sodium scandium silver chloride NaScAg2Cl6 in R3 by r2SCAN → V/N 23.9 Å3/atom
AuGeAs2 in C2/m, +3% (100) biaxial strain by r²SCAN+SOC → calculated Eg 0.00 eV
YHfNb2Ge2 in P4mm by PBEsol → wavenumber of the lowest-lying optical phonon at the Brillouin zone centre (negative if imaginary) 104.8 1/cm, basal-plane resistivity due to electron-phonon scattering at 300 K 33.04 μΩ cm, ρph(300 K) along c 40.70 μΩ cm, total EPC strength λ 0.383, conduction-electron mean free path at 300 K 4.601 nm
Ti-Ru-Zn compound Ti2RuZn in P4/mmm by HSE06 → wavenumber of the lowest-lying optical phonon at the Brillouin zone centre (negative if imaginary) 158.2 1/cm
lithium aluminum disulfide (LiAlS2) in P-4m2 by GAM → conduction-band effective mass 0.33 m0
BaCaBiTaO6 in Cm, in the BaSrBiTaO6 lattice by SevenNet-0 (machine-learned potential) (remark: without LO-TO splitting) → highest Γ-point phonon frequency 711 1/cm
Pb5Hg2S6Se in Imm2 by PBEsol → formation energy -0.26 eV atom⁻¹
Fe-Pt-Ag-Ni compound FePtAgNi5 in P4/mmm by LDA → net spin moment 0.75 μB/atom
strontium aluminum oxide SrAlO3 in Pm-3m by r2SCAN → V/N 11.0 Å3/atom
barium strontium gold arsenide BaSrAuAs in F-43m by PBEsol (remark: doubtful) → average high-frequency dielectric constant 22.21, n∞ (orientational average) 4.713
zinc cadmium indium sulfide Zn3Cd2In2S8 in F222, -3.6% (001) biaxial strain by HSE06 → lattice parameter along the a axis 10.63 Å, lattice parameter b 10.79 Å, lattice constant c 11.86 Å, density ρ 4.430 g/cm³, mean NN distance 2.360 Å, shortest Zn nearest-neighbour distance 2.293 Å
Mo3Ru in Immm by HSE06 → formation energy 0.12 eV atom⁻¹
rhombohedral BFO, -2% (10-10) biaxial strain by PET-OMat-S (machine-learned potential) → elastic strain energy 5.398 meV per atom, mean in-plane stress σ∥ (positive = tensile) -3.441 GPa
lithium tantalum niobium oxide Li4Ta3NbO12 in Im-3m by PBEsol → Voigt–Reuss–Hill shear modulus 106.4 GPa, Hill-averaged Young's modulus 272.1 GPa, elastic stiffness constant C11 468.5 GPa, elastic stiffness constant C12 73.90 GPa, elastic stiffness constant C44 68.49 GPa
CaBiAsO6 in P312 by r2SCAN → V/N 13.1 Å3/atom
sodium lithium indium chloride Na2LiInCl6 in R3 by PBEsol → formation energy -1.60 eV atom⁻¹
Pb2Sb2O4IBr in Pm by LDA (remark: doubtful: it relaxed to a cell whose proportions differ from the given one's by over 8%) → formation energy -1.29 eV atom⁻¹
B20 ruthenium monosilicide, -3% (111) biaxial strain by r2SCAN → wavenumber of the lowest-lying optical phonon at the Brillouin zone centre (negative if imaginary) 169.9 1/cm
Fr2Rb6Te3Se in Fmm2 by DD-RSH-CAM → calculated smallest valence-to-conduction band gap at the same k-point 3.545 eV
Cd2TiSe2S2 in Fmm2 by LAK → conduction-band effective mass 0.74 m0
barium lead molybdenum oxide BaPbMo2O6 in Fm-3m by HSE06 → formation energy -1.87 eV atom⁻¹
In2Al3As3P2 in Imm2, external pressure of 8 GPa by r2SCAN → longest P–neighbour distance in the first coordination sphere 2.466 Å, volume strain εV -8.617 %
yttrium palladium borocarbide (YPd2B2C) in I4/mmm by HSE12 → calculated Eg 0.00 eV [lab value: band gap = 0 eV (a metal, no gap)]
cinnabar (mercuric sulfide), [0001] axis strained uniaxially by -0.75% by r²SCAN+D3(BJ) → V/N 24.1 Å3/atom [lab value: unstrained HgS (P3221): volume = 23.55 Å³/atom (diffraction)]